crystal & space group & case & theory & remark & result & expt. \\
\hline
tetragonal GeBi$_{2}$Te$_{4}$ & #119 & - & MACE-MPA-0 (machine-learned potential) & without LO-TO splitting & top zone-centre optical mode 107 1/cm & GeBi2Te4 (R-3m): highest zone-centre phonon 152 cm⁻¹ (single crystal, 300 K, Raman scattering) \\
rhombohedral Sn$_{3}$PbCo$_{3}$Mn & #146 & - & LDA & - & net magnetic moment μ 0.31 μB per atom & - \\
cubic antiperovskite Na$_{3}$OCl & - & +2% (111) biaxial strain & PBEsol+D3(BJ) & - & electron effective mass 0.35 m0 & - \\
orthorhombic Co$_{2}$CdAs$_{2}$O$_{8}$ & #70 & - & PBE+U & - & largest local magnetic moment (spin contribution) 2.710 μ_B & - \\
ScHf2Nb & Pmm2 & - & PBE & - & mean atomic volume 21.6 Å³ per atom & - \\
Sr2RuNbO6 & P4/mmm & -4.5% biaxial strain in the (001) plane & PBE & - & strain along the (001) plane normal 2.391 % & - \\
Ti2ZrMoC4 & C2/m & +2.25% biaxial strain in the (001) plane & PET-OMat-S (machine-learned potential) & - & strain-induced change in total energy 17.63 meV atom⁻¹; mean in-plane stress σ$_{∥}$ (positive = tensile) 11.08 GPa & - \\
orthorhombic PtHfSi$_{4}$ & #38 & under 4 GPa pressure & PBE & - & cell length a 4.335 angstrom; cell parameter along the b axis 3.492 angstrom; lattice parameter c 11.92 angstrom; density 8.942 g/cm³; average nearest-neighbour interatomic distance 2.578 angstrom; average Pt-site bond length (10 nearest neighbors) 2.689 angstrom & - \\
monoclinic BiIn$_{2}$SbTe$_{4}$ & #12 & - & HSE06 & doubtful: the step to a band edge, which was taken from another method's bands, may not hold here & calculated energy band gap 0.00 eV & - \\
tetragonal ordered Ge$_{0.2}$Si$_{0.8}$C & #119 & +1.6% (001) biaxial strain & GFN1-xTB (tight binding) & - & strain-induced change in total energy 6.034 meV atom⁻¹; mean in-plane stress σ$_{∥}$ (positive = tensile) 5.196 GPa & - \\
orthorhombic lead metasilicate & #63 & - & MACE-MPA-0+D3(BJ) (machine-learned potential) & - & formation energy from the elements -2.02 eV/atom & PbSiO3 (alamosite, P2/c): formation enthalpy -273.83 kcal/mol, or -2.3749 eV/atom \\
rhombohedral ordered Mg$_{0.5}$Zn$_{0.5}$Te & #166 & - & r2SCAN & - & calculated energy band gap 0.00 eV & - \\